First-principles data

## LaRu2Sb2 [I4/mmm]
r2SCAN meta-GGA results
lattice constant a: 4.446 Å
lattice constant c: 11.14 Å
density: 8.817 g/cm³
mean distance to the nearest neighbour: 2.756 Å

## AlB₄N₅ [R3m], +0.5% biaxial strain in the (0001) plane
r2SCAN meta-GGA results
lattice constant a: 2.685 Å
lattice constant c: 32.83 Å
density: 3.409 g/cm³
mean distance to the nearest neighbour: 1.570 Å
shortest distance from Al to its first shell of neighbours: 1.742 Å
longest distance from Al to its first shell of neighbours: 1.881 Å

## ZrTaSe₄ [C2/m]
r²SCAN+D3(BJ) results
lattice constant a: 6.295 Å
lattice constant b: 3.634 Å
lattice constant c: 12.40 Å
density: 6.886 g/cm³
mean distance to the nearest neighbour: 2.638 Å
mean distance from Zr to its 6 nearest neighbours: 2.660 Å

## LaPt₅ [Cmmm]
DFT (PBEsol) results
lattice constant a: 5.378 Å
lattice constant b: 9.308 Å
lattice constant c: 4.375 Å
density: 16.90 g/cm³
mean distance to the nearest neighbour: 2.752 Å
mean distance from La to its 18 nearest neighbours: 3.345 Å

## LaZrPd₂Sb₂ [P3̄m1]
r2SCAN meta-GGA results
lattice constant a: 4.586 Å
lattice constant c: 7.468 Å
density: 8.382 g/cm³
mean distance to the nearest neighbour: 2.840 Å

## ZrAl3-type Pd3In [I4/mmm]
r2SCAN meta-GGA results
lattice constant a: 4.086 Å
lattice constant c: 15.30 Å
density: 11.28 g/cm³
mean distance to the nearest neighbour: 2.794 Å
shortest distance from In to its first shell of neighbours: 2.798 Å
longest distance from In to its first shell of neighbours: 2.890 Å

## Ga3NP2 [Imm2], +0.8% biaxial strain in the (001) plane
DFT (PBEsol) results
lattice constant a: 3.654 Å
lattice constant b: 11.02 Å
lattice constant c: 5.042 Å
density: 4.664 g/cm³
mean distance to the nearest neighbour: 2.102 Å
shortest distance from Ga to its first shell of neighbours: 1.962 Å

## FrCu₃S₂ [P3̄m1]
r2SCAN meta-GGA results
lattice constant a: 5.348 Å
lattice constant c: 6.866 Å
density: 4.665 g/cm³
mean distance to the nearest neighbour: 2.405 Å

## Ba₂Fe₂OSe₂F₂ [I4/mmm]
r2SCAN meta-GGA results
lattice constant a: 4.173 Å
lattice constant c: 19.73 Å
density: 5.781 g/cm³
mean distance to the nearest neighbour: 2.466 Å
observed: a = 4.195, c = 19.522 Å (293 K, X-ray diffraction)

## ordered In₀.₂₅Ga₀.₇₅Se₀.₈₇₅S₀.₁₂₅ [P3m1], -0.5% biaxial strain in the (0001) plane
r²SCAN+D3(BJ) results
lattice constant a: 3.774 Å
lattice constant c: 32.68 Å
density: 5.077 g/cm³
mean distance to the nearest neighbour: 2.480 Å
shortest distance from In to its first shell of neighbours: 2.589 Å
longest distance from In to its first shell of neighbours: 2.608 Å

## Fe₃Pt₂Ni [P4/mmm]
r2SCAN meta-GGA results
lattice constant a: 2.685 Å
lattice constant c: 10.88 Å
density: 13.05 g/cm³
mean distance to the nearest neighbour: 2.598 Å
mean distance from Ni to its 12 nearest neighbours: 2.573 Å

## ordered In₀.₂₅Ga₀.₂₅Al₀.₅N [C2/m]
r2SCAN meta-GGA results
lattice constant a: 10.02 Å
lattice constant b: 2.999 Å
lattice constant c: 5.233 Å
density: 6.318 g/cm³
mean distance to the nearest neighbour: 2.055 Å
β of the conventional cell: 99.92 °

## GaAl₅PAs₅ [P3m1], +1.2% biaxial strain in the (0001) plane
r2SCAN meta-GGA results
lattice constant a: 4.028 Å
lattice constant c: 19.55 Å
density: 3.688 g/cm³
mean distance to the nearest neighbour: 2.450 Å
shortest distance from P to its first shell of neighbours: 2.385 Å
longest distance from P to its first shell of neighbours: 2.436 Å

## ordered K₂Si₀.₅Ge₀.₅P₂ [I222], +2% uniaxial strain along [001]
r2SCAN meta-GGA results
lattice constant a: 6.213 Å
lattice constant b: 6.818 Å
lattice constant c: 13.28 Å
density: 2.250 g/cm³
mean distance to the nearest neighbour: 2.713 Å
shortest distance from Ge to its first shell of neighbours: 2.349 Å

## ordered Cd₀.₇₅Zn₀.₂₅Te [Amm2]
r2SCAN meta-GGA results
lattice constant a: 4.550 Å
lattice constant b: 9.121 Å
lattice constant c: 12.92 Å
density: 5.656 g/cm³
mean distance to the nearest neighbour: 2.747 Å
mean distance from Cd to its 4 nearest neighbours: 2.826 Å

## CdPbBi₂ [I4̄2d]
r2SCAN meta-GGA results
lattice constant a: 6.826 Å
lattice constant c: 13.68 Å
density: 7.686 g/cm³
mean distance to the nearest neighbour: 2.931 Å

## vanadium(V) oxide [P1̄], +2% uniaxial strain along [100]
rVV10 results
remark: doubtful
lattice constant a: 4.368 Å
shortest distance from O to its first shell of neighbours: 1.599 Å

## CsZnP [P-6m2]
r2SCAN meta-GGA results
lattice constant a: 4.095 Å
lattice constant c: 5.836 Å
density: 4.492 g/cm³
mean distance to the nearest neighbour: 2.828 Å

## BaMnNiSb₂ [F222]
DFT (PBEsol) results
lattice constant a: 6.329 Å
lattice constant b: 6.331 Å
lattice constant c: 11.60 Å
density: 7.068 g/cm³
mean distance to the nearest neighbour: 2.768 Å
mean distance from Sb to its 4 nearest neighbours: 2.569 Å

## ZrTiC [Pmmn]
r2SCAN meta-GGA results
lattice constant a: 3.231 Å
lattice constant b: 4.255 Å
lattice constant c: 6.692 Å
density: 5.453 g/cm³
mean distance to the nearest neighbour: 2.174 Å

## tetragonal molybdenum monoboride
r2SCAN meta-GGA results
lattice constant a: 3.115 Å
lattice constant c: 16.97 Å
density: 8.613 g/cm³
mean distance to the nearest neighbour: 2.090 Å
shortest distance from Mo to its first shell of neighbours: 2.312 Å
longest distance from Mo to its first shell of neighbours: 2.508 Å
observed: a = 3.11 Å (MoB type), density = 8.8 g/cm³ (α)

## MgLa₃Y₂ [P4/mmm], -0.75% uniaxial strain along [110]
DFT (PBEsol) results
lattice constant a: 3.628 Å
lattice constant c: 14.51 Å
density: 5.380 g/cm³
mean distance to the nearest neighbour: 3.485 Å
shortest distance from Mg to its first shell of neighbours: 3.411 Å
longest distance from Mg to its first shell of neighbours: 3.628 Å

## In₂SnS [I4̄2d], -1.5% biaxial strain in the (001) plane
r2SCAN meta-GGA results
lattice constant a: 6.141 Å
lattice constant c: 13.00 Å
density: 5.155 g/cm³
mean distance to the nearest neighbour: 2.684 Å
shortest distance from S to its first shell of neighbours: 2.655 Å
longest distance from S to its first shell of neighbours: 2.655 Å

## antiperovskite Sc₃InN [Pm3̄m]
DFT (PBEsol) results
lattice constant a: 4.416 Å
density: 5.086 g/cm³
mean distance to the nearest neighbour: 2.391 Å
observed: a = 4.45 Å (powder)

## GaAl₂P₃ [Imm2], at 4 GPa
r2SCAN meta-GGA results
lattice constant a: 3.815 Å
lattice constant b: 11.44 Å
lattice constant c: 5.387 Å
density: 3.059 g/cm³
mean distance to the nearest neighbour: 2.334 Å
shortest distance from P to its first shell of neighbours: 2.334 Å

## ordered Mg₀.₅Cd₀.₅Se [Pc]
r2SCAN meta-GGA results
lattice constant a: 4.070 Å
lattice constant b: 7.670 Å
lattice constant c: 7.447 Å
density: 4.631 g/cm³
mean distance to the nearest neighbour: 2.605 Å
β of the conventional cell: 114.7 °

## Ti₂W₇ [P3̄m1]
r2SCAN meta-GGA results
lattice constant a: 4.480 Å
lattice constant c: 8.184 Å
density: 16.14 g/cm³
mean distance to the nearest neighbour: 2.694 Å

## beryllia [P4₂/mnm], +1.5% biaxial strain in the (110) plane
r2SCAN meta-GGA results
lattice constant a: 4.621 Å
lattice constant c: 2.724 Å
density: 2.857 g/cm³
mean distance to the nearest neighbour: 1.630 Å
shortest distance from Be to its first shell of neighbours: 1.625 Å
longest distance from Be to its first shell of neighbours: 1.679 Å
observed: unstrained BeO (beta, tetragonal, P42/mnm): density = 2.69 g/cm³; unstrained BeO (β, P42/mnm): a = 4.75, c = 2.74 Å

## ordered Cd₀.₇₅Hg₀.₂₅S₀.₅Te₀.₅ [P3m1], at 6 GPa
HSE06 hybrid DFT results
lattice constant a: 4.247 Å
lattice constant c: 14.00 Å
density: 6.512 g/cm³
mean distance to the nearest neighbour: 2.546 Å
mean distance from the Hg site to its 4 nearest neighbours: 2.652 Å

## CdZn2S3 [I-4m2]
DFT (PBEsol) results
lattice constant a: 3.879 Å
lattice constant c: 16.71 Å
density: 4.481 g/cm³
mean distance to the nearest neighbour: 2.360 Å

## CsCl-type TiRu
DFT (PBEsol) results
lattice constant a: 3.047 Å
density: 8.745 g/cm³
mean distance to the nearest neighbour: 2.639 Å
observed: a = 3.07 Å (B2)

## PbSb2O6-type calcium metaantimonate [P3̄1m], -4.5% biaxial strain in the (0001) plane
DFT (PBEsol) results
lattice constant a: 5.040 Å
lattice constant c: 5.264 Å
density: 5.444 g/cm³
mean distance to the nearest neighbour: 2.020 Å
shortest distance from Sb to its first shell of neighbours: 1.979 Å
longest distance from Sb to its first shell of neighbours: 1.979 Å
observed: unstrained CaSb2O6 (P-31m): a = 5.24, c = 5.022 Å (294 K, diffraction)